{"compound": "ordered Al0.375In0.125Ga0.5As", "space_group": "#160", "method": "GFN1-xTB (tight binding)", "volume [Å³ per atom]": 23.2}
{"compound": "ordered Cd0.4Hg0.6Se0.2Te0.8", "space_group": "#44", "method": "Stillinger-Weber (force field)", "volume [Å³ per atom]": 32.6}
{"compound": "ordered Ge0.5Si0.5O2", "space_group": "#7", "system": "neutral H interstitial defect, 24-atom simulation cell", "method": "HSE06@PBE", "calculated widest gap near the Fermi level [eV]": 3.176, "calculated gap between filled and empty levels [eV]": 1.725, "net spin moment of the cell [μB]": 1, "largest spin moment on one atom [μB]": 0.234}
{"compound": "antiperovskite Ca3PbO", "space_group": "Pm-3m", "system": "P substituting for O, 1 in 7", "method": "DFT-r2SCAN", "lattice constant a [Å]": 4.926, "mean distance from the doped site to its 6 nearest neighbours [Å]": 2.632, "change in volume per atom [%]": 4.986}
{"compound": "MoTa2CN2", "space_group": "#38", "system": "(010) surface plane, 4.5 Å thick film", "method": "DFT-r2SCAN", "calculated band gap [eV]": 0.00}
{"compound": "Ga2CuAgSe4", "space_group": "#82", "system": "neutral missing Ga atom (site 2 of 2), 32-atom supercell, referenced to the pure elements", "method": "DFT-PBEsol", "formation energy [eV]": 2.75}
{"compound": "Hf2AgN3", "space_group": "#166", "system": "(11-20) surface plane, 4.9 Å thick film", "method": "PET-OMAD-S (machine-learned potential)", "surface energy [J/m²]": 2.20}
{"compound": "NiPdPtCo", "space_group": "#99", "method": "DFT-PBEsol", "lattice constant a [Å]": 2.659, "lattice constant c [Å]": 7.218, "density [g/cm³]": 13.64, "mean distance to the nearest neighbour [Å]": 2.602, "shortest distance between two atoms [Å]": 2.597}
{"compound": "SnTi2HfY4O14", "space_group": "#12", "method": "DFT-PBEsol", "formation energy [eV per atom]": -3.28}
{"compound": "GaInS3", "space_group": "#155", "method": "DFT-PBEsol", "hole mass (harmonic mean over directions) [m_e]": 0.623, "shear modulus (Hill average) [GPa]": 27.58, "Young's modulus (Hill average) [GPa]": 74.80, "elastic constant C11 [GPa]": 138.0, "elastic constant C12 [GPa]": 79.58}
{"compound": "ordered Ta0.5Nb0.5C", "space_group": "#166", "method": "DFT-r2SCAN", "density of states within about 0.4 eV of the Fermi level [states/eV per atom]": 0.329}
{"compound": "GeSi3", "space_group": "P-3m1", "method": "DFT-r2SCAN", "lattice constant a [Å]": 3.868, "lattice constant c [Å]": 12.77}
{"compound": "AlTlPAs", "space_group": "#156", "system": "(11-20) surface plane, 4.1 Å thick film", "method": "GLLB-SC", "calculated smallest direct gap [eV]": 3.062}
{"compound": "As", "space_group": "Cmce", "system": "sheet, 2 layers", "method": "r2SCAN+D3(BJ)", "ionization energy [eV]": 4.63}
{"compound": "Sn2CGe", "space_group": "Pmn21", "system": "N substituting for C, 1 in 8", "method": "DFT-PBEsol", "substitution energy [eV]": -0.83}
{"compound": "YMnCo", "space_group": "Imma", "system": "neutral Y vacancy, 36-atom cell, from the pure elements", "method": "DFT-PBEsol", "formation energy [eV]": 2.05}
{"compound": "Ni6Pt", "space_group": "#12", "method": "PET-OMat-S (machine-learned potential)", "formation energy [eV per atom]": -0.02}
{"compound": "In3NAs2", "space_group": "#156", "method": "DFT-PBEsol", "formation energy [eV per atom]": 0.06}
{"compound": "RbGeCl3", "space_group": "P21/m", "method": "DFT-r2SCAN", "calculated band gap [eV]": 4.07, "observed": "optical gap = 3.9 eV (powder, UV-visible absorption edge)"}
{"compound": "SnTiSSe3", "space_group": "#8", "system": "2D sheet, 1-layer-thick film", "method": "DFT (LDA)", "remark": "doubtful", "work function [eV]": 5.94}
{"compound": "scheelite-type barium tungstate", "method": "DFT-r2SCAN", "bulk modulus [GPa]": 63, "observed": "bulk modulus = 57 GPa (scheelite, powder x-ray diffraction under pressure)"}
{"compound": "MnSb", "space_group": "P63/mmc", "system": "(11-20) surface, 8.0 Å film", "method": "rev-vdW-DF2", "magnetic moment [μB per atom]": 1.56}
{"compound": "TaP (tantalum phosphide)", "space_group": "#187", "system": "(11-20) surface plane, 11.6 Å thick film", "method": "DFT-PBEsol", "density of states within about 0.2 eV of the Fermi level [states/eV per atom]": 0.434}
{"compound": "B2NP", "space_group": "#160", "system": "neutral H interstitial defect, 28-atom supercell, referenced to the pure elements", "method": "PET-MAD-S 1.6 (machine-learned potential)", "formation energy [eV]": 0.79}
{"compound": "CsCl-type CsBr", "space_group": "Pm-3m", "system": "(110) surface, 9.0 Å film", "method": "DFT-PBEsol", "electron affinity [eV]": 1.32}
{"compound": "Hf2WTi2C5", "space_group": "R3m", "system": "B substituting for C (site 1 of 5), 6.67% B", "method": "DFT-PBEsol", "lattice constant a [Å]": 3.141, "lattice constant c [Å]": 38.40, "mean distance from the doped site to its 6 nearest neighbours [Å]": 2.269, "change in volume per atom [%]": 0.648}
{"compound": "skippenite (Bi2Se2Te)", "space_group": "#166", "system": "2D sheet, 1-layer-thick film", "method": "r2SCAN+D3(BJ)", "ionization energy [eV]": 6.16}
{"compound": "PdNi2CoSi8", "space_group": "#25", "method": "DFT-r2SCAN", "mean distance from Pd to its 8 nearest neighbours [Å]": 2.450}
{"compound": "wurtzite gallium antimonide", "space_group": "#186", "system": "(10-10) surface plane, 7.6 Å thick film", "method": "DFT-PBE", "electron affinity [eV]": 4.03, "observed": "GaSb (cubic, F-43m): electron affinity = 4.06 eV (300 K)"}
{"compound": "ThCr2Si2-type Rh2BaAs2", "system": "(101) surface plane, 7.7 Å thick film", "method": "DFT-PBEsol", "density of states within about 0.2 eV of the Fermi level [states/eV per atom]": 0.319}
{"compound": "ZrS2 (zirconium disulfide)", "system": "neutral S-on-Zr antisite defect in a sheet, supercell of 36 atoms at an in-plane biaxial strain of -0.75%", "method": "DFT-HSE06", "remark": "doubtful", "ionization energy [eV]": 7.04}
{"compound": "CrMoCN", "space_group": "P-6m2", "system": "(11-20) surface, 4.2 Å film", "method": "DFT-PBEsol", "remark": "doubtful", "density of states within about 0.2 eV of the Fermi level [states/eV per atom]": 0.807}